formula  space group  case  observed  functional  remark  result
Re$_3$Se$_4$Te$_2$  #164  -  -  r2SCAN+rVV10  -  ρ 9.689 g/cm^3; average nearest-neighbor distance 2.566 Å; unit-cell parameter a 3.270 Å; unit cell dimension c 20.91 Å; average distance from the Re site to its 6 nearest neighbors 2.599 Å
Ba$_3$FeBi$_2$O$_9$  #164  +4.5% [11-20]/[1-100] shear strain  -  PBEsol+DMFT  -  highest long-lived on-site d-electron moment in the paramagnetic (PM) phase 4.446 Bohr magnetons; maximum equal-time d-shell moment 4.511 Bohr magnetons
BaSrPtI  #11  -  -  PBEsol  -  polycrystalline P-wave velocity 2.721 km/s; v$_t$ (polycrystal) 1.464 km/s; Debye temperature derived from elastic moduli 150.8 K
Cd4MgSeTe4  I-4m2  -  -  PBEsol  doubtful  static k value 11
BaSiTeO$_6$  #188  -  -  MACE-MPA-0 (machine-learned potential)  -  E$_f$ -2.3 eV per atom
SrZnSO5  C2/c  -  -  r2SCAN  -  cell volume per atom 11 Å3/atom
sodium tetrahydroaluminate  #63  -  -  PBEsol  -  Debye temperature derived from elastic moduli 351.0 K
NbRh$_5$  #65  +2.4% biaxial strain in (001), no Poisson relaxation  -  HISS  -  calculated electronic band gap 0.0 eV
FrCdCl3  Pm-3m  +2.25% shear strain between [110] and [001]  -  DD-RSH-CAM  -  calculated electronic band gap 4.8 eV
TaRuIrAl  Pmmm  -  -  r2SCAN  -  E$_f$ -0.7 eV per atom
ordered GeS$_{0.2}$Se$_{0.6}$Te$_{0.2}$  #160  +1% biaxial strain in (0001), no Poisson relaxation  -  HSE06  -  calculated electronic band gap 0.6 eV
Ag$_4$ZnCuAl$_2$  #65  in the Pd$_4$ZnCuAl$_2$ lattice  -  LDA  -  density of states N(E) averaged over approximately E$_F$ ± 0.2 eV 0.225 states/eV per atom
In2S2Se  I41md  -  -  PET-MAD-S 1.6 (machine-learned potential)  -  elastic stiffness coefficient c$_{44}$ 12.60 GPa; ν (Hill average) 0.250; polycrystalline P-wave velocity 2.964 km/s; v$_t$ (polycrystal) 1.711 km/s; Debye temperature derived from elastic moduli 180.1 K
W$_6$AlGa$_2$C$_3$  #8  -  -  r2SCAN  -  density of states N(E) averaged over approximately E$_F$ ± 0.4 eV 0.567 states/eV per atom; ΔE$_{mix}$ vs. R3m W$_2$GaC and R3m W$_2$AlC 3.230 meV/atom
Ta$_6$CN$_2$  #149  -  -  HSE06  -  lowest q = 0 optical phonon frequency ν$_{opt}$ (minus sign if imaginary) 127.6 cm⁻¹
VCu$_7$  #225  -  -  HSE06  -  net magnetization 0.4 μ_B/atom
BaAgBi  #194  -  volume 32.17 Å³/atom (293 K, diffraction)  PBEsol  -  cell volume per atom 32 Å3/atom
Al2Li2SeS3  C2  -  -  r2SCAN  -  cell volume per atom 21 Å3/atom
CsGdO2  P63/mmc  -  -  MACE-MPA-0 (machine-learned potential)  -  cell volume per atom 19 Å3/atom
Ag2CdGeS4  I-42m  -2% uniaxial strain along [100]  unstrained Ag2CdGeS4 (orthorhombic, Pna2_1, Pna21): band gap 2.32 eV  B3LYP  -  calculated electronic band gap 1.9 eV
B$_7$NP$_6$  #119  uniaxially strained by -1.2% along [001]  -  PBEsol  without LO-TO splitting  maximum zone-center phonon frequency (no LO-TO splitting) 865 cm⁻¹
YAgOSe  #129  -  -  WC  -  calculated minimum vertical band gap 1.007 eV
ZnAl$_2$SeTe$_3$  #1  uniaxially strained by -1.5% along [001]  -  r2SCAN  -  distance from Te to its farthest first-shell neighbor 2.659 Å; average transverse strain 0.391 %
ordered Ga$_{0.2}$In$_{0.8}$As$_{0.6}$Sb$_{0.4}$  #160  -  -  LAK  doubtful: it includes the strain energy of another functional's geometry  E$_f$ -0.4 eV per atom
Mn2FeSi  F-43m  on the lattice of Mn2FeGe  -  PBEsol+SOC  doubtful  net magnetization 0.5 μ_B/atom
Ga$_6$ScAlO$_{12}$  #148  -  -  MACE-MPA-0 (machine-learned potential)  -  bulk modulus B 181 GPa
Ti$_2$MoNi  #123  -  -  r2SCAN  -  ρ 7.134 g/cm^3; average nearest-neighbor distance 2.662 Å; unit-cell parameter a 3.112 Å; unit cell dimension c 6.019 Å; average distance from the Ni site to its 14 nearest neighbors 2.838 Å
Sc$_3$Pd$_2$Cu  #123  -  -  PBEsol  -  density of states N(E) averaged over approximately E$_F$ ± 0.2 eV 0.677 states/eV per atom
NbCrCo  #74  under 12 GPa pressure  -  PBEsol  -  lowest q = 0 optical phonon frequency ν$_{opt}$ (minus sign if imaginary) 133.3 cm⁻¹
CaMg2Te3  Cmcm  -  -  PBEsol  -  E$_f$ -1.0 eV per atom
Hf$_2$MnRh  #123  uniaxially strained by -0.8% along [110]  -  SevenNet-l3i5 (machine-learned potential)  -  cell volume per atom 17 Å3/atom
ordered Ba$_{0.5}$Sr$_{0.5}$Mg$_2$  #44  -  -  r2SCAN  -  cell volume per atom 35 Å3/atom